Task: estimate the HSEsol result for an atomically thin sheet of Bi2Te3 [R-3m, #166] (layer count 2).
Answer: computed band-gap energy 0.9 eV
Experimentally, Bi2Te3 (rhombohedral tetradymite, R-3m) has a band gap of 0.14 eV (film, 10 layers, 300 K, ARPES).

Task: estimate the PBEsol result for neutral S on the W site (S_W) in a sheet of WS2 (36-atom host supercell).
Answer: computed largest gap near EF 0.607 eV and computed E_LUMO − E_HOMO 0.461 eV

Q: What does optB86b-vdW give for an atomically thin sheet of Sb2Te3 [Pnma, #62] (number of layers: 1)?
A: The computed direct gap Eg,dir is 0.837 eV.

Task: estimate the PET-OMat-S (machine-learned potential) result for a SnSb(100) slab [I-4m2, #119] (thickness t = 6.1 Å).
Answer: γ_surf 0.2 J/m2

Task: estimate the PBE result for an ordered GaAs0.2Sb0.8(100) slab [I-4m2, #119] (thickness t = 4.3 Å).
Answer: ionization potential (IP) 4.8 eV

Q: What does r2SCAN give for Si3Ge2Sn [P3m1]?
A: The computed largest gap near EF is 0.438 eV and the computed E_LUMO − E_HOMO is 0.438 eV.

Task: estimate the LDA result for a (100) surface slab of Y3Ag2 (t ≈ 8 Å, outermost Ag atoms replaced with Cu).
Answer: DOS near EF (about ±0.2 eV) 1.389 states/eV per atom

Task: estimate the PBE result for LaYTaNbO8 [C2, #5].
Answer: computed band-gap energy 3.7 eV

Q: What does PBEsol give for cubic perovskite CsMgF3?
A: The static dielectric constant is 7.

Task: estimate the PBE0@PBE result for a Cd2ZnS2Se(11-20) slab [P3m1, #156] (thickness t = 8.3 Å).
Answer: computed direct gap Eg,dir 3.248 eV

Task: estimate the SCAN result for an ordered MgSn0.5Si0.5N2(100) slab [I-4, #82] (thickness t = 11.8 Å).
Answer: E_vac − EF 5.5 eV

Q: What does r2SCAN give for Sb substituting for Sn (next to 2 Ge and 2 Si) in Si5GeSn4 [Cm] (12.5% Sb)?
A: The cell length a is 21.66 Å, the lattice constant b is 4.227 Å, the unit-cell edge length c is 5.834 Å, the average distance from the impurity site to the 4 nearest atoms is 2.662 Å and the volumetric strain based on volume per atom is 0.480 %.

Q: What does PBE give for a N-for-O substitution (N_O) (next to 1 W) in ordered W0.5Mo0.5O3 [P4mm, #99] (8.33% N-doped)?
A: The net μ_spin per cell is 1 μ_B and the highest spin moment of any atom is 0.593 μ_B.

Q: What does PBEsol give for alpha-W?
A: The cell length a is 3.156 Å.
Experiment gives it a = 3.165 Å (α, bcc, 298 K).

Task: estimate the HSE06@PBE result for an atomically thin sheet of ordered InTe0.25Se0.25S0.5 [Cm, #8] (number of layers: 1) (remark: doubtful).
Answer: E_vac − E_CBM 4.0 eV

Task: estimate the PET-OMAD-S (machine-learned potential) result for a VWN2(100) slab [Imm2, #44] (thickness t = 5.6 Å).
Answer: γ_surf 2.8 J/m2

Task: estimate the RPBE result for an In5NP2As2(11-20) slab [R3m, #160] (thickness t = 4.2 Å) (remark: doubtful: it includes the strain energy of another functional's geometry).
Answer: γ_surf 0.3 J/m2

Q: What does PBEsol give for an As-for-S substitution (As_S) in ordered ZnS0.5Se0.5 [R3m, #160] (1 out of 7)?
A: The substitution energy is 2.4 eV.

Q: What does PBEsol give for Zn2Te3O8 [C2/c, #15]?
A: The E_f is -1.3 eV per atom.
Measurements on it find a formation enthalpy of -1722 kJ/mol (powder, 298.15 K, acid-solution calorimetry in 5 N HCl).

Q: What does SevenNet-0 (machine-learned potential) give for the (010) surface of Mg5ZnO6 [Cmmm] (12.7 Å film)?
A: The γ_surf is 0.8 J/m2.

Task: estimate the HSEsol result for a sheet of GeBiSbTe4 [R3m] (1 layer) (remark: doubtful).
Answer: E_vac − E_CBM 4.3 eV

Q: What does MACE-MPA-0 (machine-learned potential) give for a neutral Se vacancy in TaWS3Se [P3m1] (24-atom cell, from the pure elements) (remark: doubtful: it includes the strain energy of another functional's geometry)?
A: The ΔEf is 2.4 eV.

Q: What does r2SCAN give for Sr2RuSnO6 [I4/m, #87] (remark: doubtful: it includes the strain energy of another functional's geometry)?
A: The E_f is -2.2 eV per atom.

Task: estimate the PBEsol result for a Pb2CdS2Se(10-10) slab [P-3m1, #164] (thickness t = 7.1 Å).
Answer: E_vac − E_CBM 4.0 eV